First-principles data

* zinc-blende GaN (space group F-43m): DFT-PBEsol calculated Eg 1.74 eV [lab value: band gap 3.23 eV (zincblende, 298 K)]
* monoclinic ZnPS3 (space group C2/m, #12), sheet, 2 layers: PBE+D3(BJ) calculated Eg 2.13 eV [lab value: bulk ZnPS3 (C2/m): band gap 3.5 eV]
* WSSe (space group P-3m1), sheet, 1 layer: HSEsol calculated Eg 2.39 eV [lab value: WSSe (P3m1): optical gap 1.9 eV (film, 1 layer, 0 K, photoluminescence)]
* NiCu6, (001) film, about 8 Å thick ({311} on the underlying cubic axes), with Ag for the outermost Cu: optB86b-vdW calculated Eg 0.00 eV
* MnO2, (100) film, about 9 Å thick: DFT-r2SCAN (remark: not the ground state) calculated Eg 0.39 eV
* tetragonal Co3Ru2Si5 (space group P4/mmm, #123), (110) surface plane, 8.1 Å film: DFT-PBEsol calculated Eg 0.00 eV
* tetragonal LaNaO2 (space group I4_1/amd, #141): PBE+D3 calculated Eg 3.08 eV
* monoclinic In6Se5S (space group Cm, #8), sheet, 2 layers: PBE0@PBE calculated Eg 2.32 eV
* SnO2, (001) film, about 8 Å thick, with Ge for the outermost Sn: DFT-HSE06 calculated Eg 1.97 eV
* CuAu-ordered GaAs0.5P0.5: GW (G0W0@PBEsol) calculated Eg 1.50 eV [lab value: GaAs0.5P0.5 (alloy, F-43m): band gap 2.05 eV]
* cubic MoGe (space group P2_13, #198), (001) surface plane, 7.5 Å film: DFT-PBE calculated Eg 0.00 eV
* tetragonal ordered Zr0.2Ti0.8N (space group I4/m, #87), (001) surface plane, 8.7 Å film: LDA (VWN) calculated Eg 0.00 eV